We ran r2SCAN meta-GGA on the (11-24) facet of CaSe in P6_3/mmc, No. 194 and found that its VBM depth below vacuum is 4.8 eV. We ran r2SCAN meta-GGA on Al18AsN17 in I-42d, No. 122 and found that its crystal density is 3.37 g/cm³, its formation energy ΔEcp relative to the most competing phases is 116 meV/atom and its atomisation energy per atom is 5.60 eV/atom. When Bi2Sn4Pt2Ir3 in P-3m1, No. 164 is calculated with r2SCAN meta-GGA, the atomic volume is 22 Å3/atom. We ran HSE06 hybrid DFT on clinopyroxene MgGeO3 and found that its computed direct band gap is 4.73 eV and its computed SOC-corrected band gap is 4.59 eV. Measurements on MgGeO3 (Pbca) find an optical gap of 5.68 eV (polycrystal, 295 K, diffuse reflectance). We ran HSE06 hybrid DFT on NbNaO3 in R3c, No. 161 and found that its computed Eg is 4.3 eV. Experiment gives NbNaO3 (Pbcm) a band gap of 3.48 eV. We ran r2SCAN+U on Sc3FeNiLi3O8 in C2, No. 5 and found that its formation energy ΔEcp relative to the most competing phases is 35 meV/atom. When Ba2HfS5 in P2 is calculated with r2SCAN meta-GGA, the surface energy weighted by Wulff facet area fractions is 0.21 J/m², the fraction of the Wulff shape covered by the predominant {hkl} family is 71 % and the flatness of the Wulff construction is 3.98. We ran r2SCAN meta-GGA on Ga4Co8Sc18GeSi in P4/mmm, No. 123 and found that its shear modulus is 50 GPa and its modulus of elasticity is 126 GPa. When WVKCs4O4F8 in Pmm2, No. 25 is calculated with r2SCAN meta-GGA, the self-trapped hole (STH) binding energy is 1.31 eV and the separation between the STH level and the top of the valence band is 3.05 eV. We ran r2SCAN meta-GGA on Zr7Ba2O16 in R-3, No. 148 and found that its total magnetic moment per atom is 0.0 μB per atom. When W7Ti2CsSi18N36 in P-6m2, No. 187 is calculated with r2SCAN meta-GGA, the crystal density is 4.91 g/cm³, the formation energy ΔEcp relative to the most competing phases is 33 meV/atom, the atomisation energy per atom is 6.17 eV/atom and the N(EF) is 0.13 per eV per atom. When SiC in Pnnm is calculated with HSE06 hybrid DFT, the computed direct band gap is 3.76 eV. Experimentally, SiC (cubic, F-43m) has a smallest direct gap of 6.0 eV (300 K). When the (105) surface of PbY2O2 in I4/mmm is calculated with r2SCAN meta-GGA (remark: on (105), nearest to Pb and Y), the Ea(H2(g) dissociative adsorption, r2SCAN) is 0.07 eV. We ran r2SCAN meta-GGA on the (001) surface of V2Ru in I4/mmm and found that its surface energy σ is 3.2 J/m². We ran r2SCAN+U on AlBe3CuO5 in P6_3mc, No. 186 and found that its total magnetic moment per atom is 0.0 μB per atom. We ran r2SCAN+U on CrCuO4 in Cmcm, No. 63 and found that its heat of formation is -1.4 eV/atom.